DFT results

PBE+D3(BJ) predicts that a sheet of Pt2PBr (R3m) (1 layer) has a calculated minimum direct band gap of 1.040 eV.

DFT (LDA) predicts that a sheet of AgNO2 (Imm2) (3 layers) has a calculated minimum direct band gap of 0.833 eV.

DFT (LDA) gives an atomically thin sheet of monoclinic BiSbTe3 (Cm, No. 8) (1 layer) a calculated minimum direct band gap of 1.013 eV.

HSE03 gives the (001) surface of LiSbS2 (C2/c) (10.9 Å film) (remark: doubtful: the k-points may have missed a band edge, or a crossing of bands) a calculated minimum direct band gap of 0.327 eV.

As measured, bulk GeP (C2/m) has a band gap of 0.9 eV. r2SCAN+D3(BJ) gives an atomically thin sheet of monoclinic GeP (1 layer) a calculated minimum direct band gap of 2.164 eV.

DFT-PBE predicts that an atomically thin sheet of 1T-PtSSe (1 layer) has a calculated minimum direct band gap of 1.637 eV.

Experiment gives MgTa2O6 (P42/mnm) an optical gap of 4.28 eV (at an unstated temperature, from the absorption edge in transmission, on a single crystal). HSE06@PBE predicts that trirutile MgTa2O6 has a calculated minimum direct band gap of 4.831 eV.

As measured, YOF (R-3m) has a band gap of 7.2 eV (powder). revPBE gives trigonal YOF a calculated minimum direct band gap of 5.135 eV.

PBE+D4 predicts that a thin film exposing the (110) face of InP (about 8 Å thick, with Sb for the outermost P) has a calculated minimum direct band gap of 0.712 eV.

As measured, BN (hexagonal layered, P63/mmc) has a smallest direct gap of 6.36 eV (film, 300 K, photocurrent excitation spectroscopy). HSE06@PBE gives a (11-20) slab of w-BN (P63mc, No. 186) (11.5 Å film) a calculated minimum direct band gap of 5.776 eV.

PBE0@PBE gives monoclinic GeSi2N4 (P21/m, No. 11) a calculated minimum direct band gap of 5.899 eV.

r2SCAN+rVV10 gives a (11-20) slab of rhombohedral Cd2HgZn2S5 (R3m, No. 160) (4.0 Å film) a calculated minimum direct band gap of 2.432 eV.

HSE06@PBE predicts that a (11-20) slab of rhombohedral HfSiC2 (R3m, No. 160) (8.2 Å film) has a calculated minimum direct band gap of 1.597 eV.

In the lab, bulk SnSe2 (CdI2 type, P-3m1) shows a smallest direct gap of 1.97 eV (single crystal, 77 K, allowed direct transitions, optical absorption edge). PBE+D3 predicts that an atomically thin sheet of 1T-SnSe2 (P-3m1, No. 164) (3 layers) has a calculated minimum direct band gap of 0.928 eV.

DFT-PBEsol gives trigonal Pb3S2Se (P-3m1, No. 164) (remark: doubtful: the gap is so narrow that the bands may be crossed or inverted) a calculated minimum direct band gap of 0.116 eV.

HSE06@PBE predicts that an atomically thin sheet of monoclinic ordered GeSe0.5Te0.5 (P21/m, No. 11) (2 layers) (remark: doubtful: the cells may differ in a second way, such as a distortion that only some of them made, so their differences needn't come from the stated change) has a calculated minimum direct band gap of 0.733 eV.